titanite-type CaSi2O5 (C2/c) by vdW-DF2 → calculated bandgap energy 4.6 eV
cubic CdTe by HSE06 → zone-centre transverse optical phonon frequency 135 cm^-1 [lab value: zone-centre TO phonon 143 cm⁻¹ (zincblende, single crystal, 300 K, far-infrared reflectivity)]
Heusler Co2MnSn by MACE-MPA-0 (a learned potential that was trained on PBE), at its own relaxed structure and not DFT's → volume per atom 13 Å^3/atom [lab value: volume 13.57 Å³/atom (diffraction)]
BaPd(IO3)4 (P1) by B3LYP → enthalpy of formation -0.6 eV atom⁻¹
Co2B (I4/mcm) by PBEsol → unit-cell parameter a 4.901 Å, lattice parameter c 4.185 Å [lab value: a = 5.016, c = 4.221 Å (C16 type)]
Pb7Bi4Se13 (C2/m), lattice parameters and atomic positions from r2SCAN+rVV10 by HISS → calculated minimum direct band gap 1.10 eV [lab value: band gap 0.29 eV (monoclinic)]
MgAl2O4 spinel (Fd-3m) by r²SCAN+D3 → volume per atom 9 Å^3/atom [lab value: volume 9.45 Å³/atom (diffraction)]
C15 HoRh2 by PBE+D3 → volume per atom 17 Å^3/atom [lab value: volume 17.06 Å³/atom (diffraction)]